Computed values

1. CdZn2SeTe2 (No. 156), (11-20)-oriented surface, 8.5 Å slab: PBE+D3 computed lowest direct bandgap 1.651 eV
2. LiAsSe2 (C2/m): GGA-PBEsol (remark: without LO-TO splitting) highest Γ-point phonon frequency 263 1/cm
3. AuCuAl4 (Cmme), (110) surface, 6.6 Å film: r²SCAN (remark: doubtful) Fermi-level density of states 0.272 states/eV per atom
4. wurtzite AlP (No. 186), (11-20)-oriented surface, 5.8 Å slab: LDA valence band maximum below the vacuum level 5.94 eV
5. NiFe (No. 166): GGA-PBE lattice parameter along the a axis 2.516 Å, c-axis lattice parameter 12.40 Å, mass density 8.397 g/cc, average distance from each atom to its closest neighbor 2.516 Å, minimum nearest-neighbour distance 2.516 Å [lab value: NiFe (tetrataenite, P4/mmm): density 8.28 g/cm³]
6. GaTe (No. 160), atomically thin sheet, 1-layer: HSE06@PBE EA 3.54 eV
7. CoAg (No. 187), (11-20)-oriented surface, 6.8 Å slab: GGA-PBE magnetization M 0.85 μB per atom
8. CrFe2 (No. 164): r²SCAN (remark: doubtful) density of states within about 0.2 eV of the Fermi energy 0.754 states/eV per atom, mean Fermi velocity ⟨vF⟩ 3.724 10⁵ m/s, electron spin polarization in an energy window around EF 34.95 %, max. atomic spin moment ms 2.419 μB
9. hcp Li (P63/mmc), neutral Li interstitial, 48-atom cell, from the pure elements: MEAM (force field) ΔEf 0.77 eV
10. ferroelectric LiNbO3: HSE06@PBE computed bandgap 5.45 eV [lab value: band gap 4.0 eV (trigonal)]
11. TaAsP (No. 12), (100)-oriented surface, 4.0 Å slab: GGA-PBE specific surface energy 1.07 J/m2
12. B1 CsCl: MACE-MPA-0 (machine-learned potential) average volume per atom 43.7 Å³/atom [lab value: volume 43.24 Å³/atom (diffraction)]